First-principles data

According to r²SCAN, hexagonal Ru4Ir3 (P6_3/m, no. 176) has a volume of 13.8 Å³ per atom. According to r2SCAN+U, triclinic La2MnCrO6 (P-1, no. 2) has a volume of 12.0 Å³ per atom. According to r²SCAN, Fe5CoGe6 (P2/m) has a volume of 14.5 Å³ per atom. According to r²SCAN, monoclinic CaEu2(BO3)2 (C2/m, no. 12) has a volume of 12.4 Å³ per atom. According to r2SCAN+U, post-perovskite sodium nickel trifluoride has a volume of 11.0 Å³ per atom. As measured, it has a volume of 11.26 Å³/atom (293 K, diffraction). At the r²SCAN level, tetragonal Zr2Ir9Zn (P4/mmm, no. 123) shows a volume of 15.0 Å³ per atom. According to r²SCAN, trigonal PdTiTeO6 (P-31c, no. 163) has a volume of 11.8 Å³ per atom. At the r²SCAN level, monoclinic WNi2RhPt (P2_1/m, no. 11) shows a volume of 13.1 Å³ per atom. According to r²SCAN, orthorhombic CoRhP (Pnma, no. 62) has a volume of 11.6 Å³ per atom. At the r²SCAN level, orthorhombic Ni6PtCu5 (Immm, no. 71) shows a volume of 11.3 Å³ per atom. At the r²SCAN level, cubic Ga3Ge (Fm-3m, no. 225) shows a volume of 18.4 Å³ per atom. According to r2SCAN+rVV10, Cs2ZnSiTe4 (Fddd) has a volume of 39.6 Å³ per atom. At the r2SCAN+U+rVV10 level, trigonal KMnPuCl6 (P-31c, no. 163) shows a volume of 29.4 Å³ per atom. At the r2SCAN+rVV10 level, Hf2VTe6 (C2/m) shows a volume of 29.9 Å³ per atom. According to r²SCAN, TaCuZnGa (Pmmm) has a volume of 14.4 Å³ per atom. At the r2SCAN+U level, monoclinic BaLaCoO4 (Cm, no. 8) shows a volume of 14.1 Å³ per atom. According to r2SCAN+rVV10, rhombohedral BaAl3Br12 (R3c, no. 161) has a volume of 40.0 Å³ per atom. At the r2SCAN+U level, monoclinic CuFeV4O12 (C2, no. 5) shows a volume of 13.3 Å³ per atom. At the r2SCAN+U level, K3AgCo2F9 (C2/m) shows a volume of 14.3 Å³ per atom. According to r²SCAN, Mg5PaN5 (C2/m) has a volume of 12.9 Å³ per atom. According to r²SCAN, Sr6RhCu (P-31c) has a volume of 42.8 Å³ per atom. At the r²SCAN level, orthorhombic V6CoRh5 (Immm, no. 71) shows a volume of 13.2 Å³ per atom. According to r²SCAN, orthorhombic Ba7Ca3 (Amm2, no. 38) has a volume of 58.9 Å³ per atom. According to r²SCAN, CaPdAuGe (P4/nmm) has a volume of 20.1 Å³ per atom. According to r²SCAN, monoclinic MgCu2Au2 (C2/m, no. 12) has a volume of 15.1 Å³ per atom. According to r²SCAN, tetragonal Pt12Si5 (I4/m, no. 87) has a volume of 14.8 Å³ per atom. According to r²SCAN, orthorhombic Ti3BBi (Cmcm, no. 63) has a volume of 16.7 Å³ per atom. At the r2SCAN+rVV10 level, triclinic C4H8N10O6 (P-1, no. 2) shows a volume of 9.5 Å³ per atom. Experimentally, it has a volume of 9.88 Å³/atom (150 K, diffraction). At the r²SCAN level, orthorhombic Li4ICl3 (Pmn2_1, no. 31) shows a volume of 23.2 Å³ per atom. At the r²SCAN level, tetragonal Ta4Nb4Pd (I4/mmm, no. 139) shows a volume of 17.6 Å³ per atom. According to r2SCAN+rVV10, ZnGa2Br8 (C2/m) has a volume of 30.0 Å³ per atom. At the r²SCAN level, orthorhombic TiAuSi (Pnma, no. 62) shows a volume of 15.7 Å³ per atom.